Calculated properties

NaTl-type LiAl | PBEsol | lowest zone-centre optic mode frequency (negative when imaginary): 272.7 cm-1
tin platinum selenide (SnPtSe4), sheet, +1.2% uniaxial strain in its plane, at right angles to a shortest lattice vector | r²SCAN | IP: 5.8 eV
IrSbS [Pca2_1] | HSEsol | calculated minimum direct band gap: 2.219 eV
cobalt platinum nickel silicide (Co2PtNiSi4) [Pm] | GFN1-xTB (tight binding) (remark: doubtful: it relaxed to a cell whose proportions differ from the given one's by over 8%; without LO-TO splitting) | ω_max(Γ): 400 cm-1
calcium iron tantalum oxide (Ca2FeTaO6) [P2_1/m] | PBE+U | lattice parameter along the a axis: 5.477 Å | lattice parameter b: 7.784 Å | cell length c: 5.647 Å | conventional unit-cell parameter β: 90.20 °
t-Se, +1.6% biaxial strain in the (10-10) plane | PBE+D3(BJ) | E_strained − E_unstrained: 2.185 meV atom⁻¹ | mean in-plane normal stress in the tension-positive convention: 1.074 GPa
lithium iron oxide (Li2FeO3) [Cmc2_1] | PET-OMat-S (machine-learned potential) (remark: without LO-TO splitting) | ω_max(Γ): 654 cm-1
PbSi5C6 [P3m1] | PBEsol | lattice parameter along the a axis: 3.175 Å | cell length c: 15.76 Å | D_calc: 5.067 g/cc | ⟨dNN⟩: 1.902 Å | distance from carbon to the closest atom in its first coordination shell: 1.828 Å | distance from carbon to the furthest atom in its first coordination sphere: 1.934 Å
silver copper sulfide (AgCuS) [Cmcm] | MACE-MPA-0+D3(BJ) (machine-learned potential) | volume: 18 Å³ per atom [measured: volume 18.00 Å³/atom (diffraction)]
Ag-In compound Ag3In4 [I4/mmm], +1.5% uniaxial strain along [001] | r²SCAN | lattice parameter along the a axis: 3.332 Å | cell length c: 27.72 Å | D_calc: 8.447 g/cc | ⟨dNN⟩: 3.011 Å | distance from indium to the closest atom in its first coordination shell: 2.966 Å | distance from indium to the furthest atom in its first coordination sphere: 3.382 Å
magnesium gallium nitride (Mg3GaN) [Pm-3m] | PBE | volume: 16 Å³ per atom
ReMoSe4 [Pmma], at 2 GPa | rVV10 | lattice parameter along the a axis: 12.89 Å | lattice parameter b: 3.272 Å | cell length c: 5.782 Å | D_calc: 8.143 g/cc | ⟨dNN⟩: 2.545 Å | average of the 6 shortest interatomic distances from the Re site: 2.552 Å